Calculated properties

According to PET-OMat-S+D3(BJ) (machine-learned potential), CdSrAsI (R-3m) (-1% biaxial strain in the (0001) plane) (remark: without LO-TO splitting) has a highest zone-center phonon of 180 cm-1.

At the DFT (PBEsol) level, Al2GaP2Sb (I-4m2) shows a bulk modulus of 73 GPa.

At the DFT (r2SCAN) level, GeSn3O8 (C2/m) (on the lattice of HfSn3O8) shows a mean distance to the nearest neighbour of 2.012 Å and a mean distance from the Ge site to its 6 nearest neighbours of 1.972 Å.

At the DFT (PBEsol) level, TiSiTe (P4/nmm) shows a density of states within about 0.4 eV of the Fermi level of 0.343 states/eV per atom and a highest zone-centre vibration of the computed cell of 394.3 cm⁻¹.

At the AM05 level, LiAlSn (F-43m) (on the lattice of LiAlGe) shows a density of states within about 0.2 eV of the Fermi level of 0.044 states/eV per atom, a shear modulus (Hill average) of 40.69 GPa, a Young's modulus (Hill average) of 107.9 GPa, an elastic constant C11 of 141.3 GPa, an elastic constant C12 of 84.72 GPa and an elastic constant C44 of 51.93 GPa.

At the hybrid DFT (HSE06) level, TeSnO4 (P213) shows a calculated band gap of 3.15 eV.

According to GLLB-SC, ordered Mg0.5Cd0.25Hg0.25Te (I-4) has a hole mass (harmonic mean over directions) of 0.330 m_e.

According to DFT (PBEsol), V4GePN2 (P-6m2) has a resistivity at 300 K of 31.8 μΩ cm.

According to DFT (PBEsol), ordered Zn0.2Cd0.8S0.4Se0.6 (R3m) has a lowest optical phonon at the zone centre (negative if imaginary) of 25.29 cm⁻¹.

According to MACE-MPA-0 (machine-learned potential), Li2PtCa (P4/mmm) has a shear modulus (Hill average) of 20.18 GPa, a Young's modulus (Hill average) of 51.36 GPa, an elastic constant C11 of 76.91 GPa, an elastic constant C12 of 53.57 GPa, an elastic constant C13 of 16.57 GPa and an elastic constant C33 of 44.07 GPa.

According to r2SCAN0, AlNaPH (P63mc) (at 5 GPa) has a calculated smallest direct gap of 4.786 eV.

At the hybrid DFT (HSE06) level, NiCoB2 (Amm2) (at 4 GPa) shows a calculated band gap of 0.00 eV.

According to SCAN, Heusler Zn2YMg has a density of states within about 0.2 eV of the Fermi level of 0.327 states/eV per atom and a mean Fermi velocity of 8.253 10⁵ m/s.

When unstrained BaF2 (Fm-3m) is measured, the smallest direct gap is 11.0 eV (far-UV reflectance). At the DD-PBE0 level, cubic barium fluoride (+1.6% biaxial strain in the (110) plane) shows a calculated smallest direct gap of 11.43 eV.

When GaN (P63mc) is measured, the volume is 11.52 Å³/atom (diffraction). According to r2SCAN-L, wurtzite gallium nitride (P63mc) has a volume of 11.5 Å³/atom.

According to TASK, Al2Ag2Mg (C2/m) (+2.4% biaxial strain in the (001) plane) has a density of states within about 0.2 eV of the Fermi level of 0.216 states/eV per atom.